Computed values

## Hg3Sb2O2F12 [R-3m]
r2SCAN+rVV10 results
computed energy gap: 1.27 eV

## bismuth niobate [C2/c]
G0W0 with spin-orbit coupling results
computed energy gap: 3.66 eV
experimental value: BiNbO4 (phase not stated): band gap 3.5 eV

## (C2F4)5(C2IF3) [P1]
HSE06 hybrid DFT results
computed energy gap: 4.95 eV

## Sr7W5O22 [P-1]
HSE06 hybrid DFT results
computed energy gap: 4.15 eV

## Mn3Nb8O16 [Pmna]
r2SCAN+U results
computed energy gap: 0.00 eV

## calcium metaplumbate [R3c]
HSE06 hybrid DFT results
computed energy gap: 1.86 eV

## KBiSe2 [C2/c]
G0W0 with spin-orbit coupling results
computed energy gap: 1.23 eV
experimental value: KBiSe2 (R-3m): band gap 1.09 eV (powder, diffuse reflectance)

## Cu2ZnTiO4 [P2/m]
HSE06 hybrid DFT results
computed energy gap: 2.14 eV